ordered SnSe0.5S0.5 (space group P21/m, monoclinic) by r2SCAN+rVV10 → total magnetic moment per atom 0.00 μB per atom
TiPtAl (space group P63/mmc, hexagonal) by r²SCAN → K_0 169 GPa
Sr4Ni11O25 (space group P-1, triclinic) by r2SCAN+rVV10 → formation energy per atom -1.47 eV per atom
Na4Mo5O16 (space group I4/mmm, tetragonal) by r²SCAN → formation energy per atom -2.14 eV per atom
Ba3Mn4O9 (space group P-6m2, hexagonal) by r2SCAN+U (remark: the magnetic order is undecided) → maximum atomic magnetic moment μ_max 4.27 μ_B, magnetisation μ_0M 0.33 T, energy of the lowest non-ferromagnetic order relative to the ferromagnetic state -61 meV per magnetic atom
Fe2V2O5F3 (space group Pm, monoclinic) by r2SCAN+U (remark: the magnetic order is undecided) → total magnetic moment per atom 0.58 μB per atom
rocksalt YAs by PBE → volume per atom 24.7 Å^3/atom [measured: volume = 24.21 Å³/atom (diffraction)]
Gd2FeIr3 (space group R-3m, rhombohedral) by PBE → formation energy per atom -0.68 eV per atom
MgInGaTe4 (space group I-4, tetragonal) by HSE06 → theoretical minimum vertical gap between the valence and conduction bands 2.15 eV
ordered LaI2.25Br0.75 (space group Pm, monoclinic) by PBEsol → formation energy per atom -1.65 eV per atom
Ca2PtN2 (space group I4/mmm) by r²SCAN → maximum atomic magnetic moment μ_max 0.51 μ_B, magnetisation μ_0M 0.00 T
GdVC2 (space group P63/mmc, hexagonal) by r²SCAN → mass per unit volume 7.80 g/cm3, atomization energy per atom 6.45 eV per atom, total density of states (TDOS) at E_F 0.32 per eV per atom
ZrPdSi (space group Pnma) by r²SCAN → formation energy per atom -1.04 eV per atom
LaNi2ZnSi (space group I4mm) by r²SCAN → K_0 99 GPa
La3SnSe3 (space group P4/nmm, tetragonal) by r2SCAN+rVV10 → mass per unit volume 6.43 g/cm3, E_compound − E_competing phases -8 meV/atom, atomization energy per atom 5.45 eV per atom, total density of states (TDOS) at E_F 0.32 per eV per atom
Li3Mn4O8 (space group P2, monoclinic) by r2SCAN+U → theoretical band gap 0.00 eV
CoMnS2 (space group P-4m2) by r²SCAN → total magnetic moment per atom 0.50 μB per atom
Sr3PbN (space group Pm-3m, cubic) by r²SCAN → theoretical band gap 0.00 eV
KMn4AsS3 (space group Amm2), transition: Néel by r2SCAN linear response, Monte Carlo → Néel temperature from linear-response theory 540 K
BaHfN2 (space group P4/nmm, tetragonal), start: r²SCAN by GW (G₀W₀@r2SCAN) → theoretical band gap 2.57 eV [measured: band gap = 2.17 eV (polycrystal, optical absorption edge)]
La2MnGeO6 (space group Fm-3m, cubic) by r2SCAN+U → formation energy per atom -2.89 eV per atom
Cs2SnI4 (space group Cmce, orthorhombic) by r2SCAN+rVV10 → mass per unit volume 4.17 g/cm3, E_compound − E_competing phases 31 meV/atom, atomization energy per atom 2.80 eV per atom
KMn2F7 (space group C2/c, monoclinic) by r2SCAN+U → mass per unit volume 3.10 g/cm3, E_compound − E_competing phases 6 meV/atom
rutile-type ZrO2 (space group P42/mnm, tetragonal) by r²SCAN → mass per unit volume 5.30 g/cm3, atomization energy per atom 7.47 eV per atom [measured: ZrO2 (phase not stated): cohesive energy = 7.573 eV per atom (heats of formation); ZrO2 (α, monoclinic, P21/c): density = 5.68 g/cm³ (293 K)]
skutterudite RhAs3 by PBE → total magnetic moment per atom 0.00 μB per atom
Hg3S2Cl2 (space group F222) by r²SCAN → volume per atom 28.5 Å^3/atom [measured: Hg3S2Cl2 (I213): volume = 25.60 Å³/atom (diffraction)]
TlLaSe2 (space group R-3m) by r2SCAN+rVV10 → formation energy per atom -1.65 eV per atom
Tl2AlF5·H2O (space group Cmcm, orthorhombic) by r²SCAN → formation energy per atom -2.43 eV per atom
beta-ZrNCl by r²SCAN → ion-clamped dielectric constant (r²SCAN) 5.17 [measured: electronic permittivity = 5 (in the basal plane, optical reflectivity)]
Co2PdF6 (space group P-31m, trigonal) by r2SCAN+U → total magnetic moment per atom 0.44 μB per atom
Bi2Al5Se8Br5 (space group P3m1) by HSE06 → theoretical minimum vertical gap between the valence and conduction bands 1.87 eV
NaPF6 (space group P21/c, monoclinic) by r²SCAN → rigidity modulus 10 GPa, Young's modulus E 24 GPa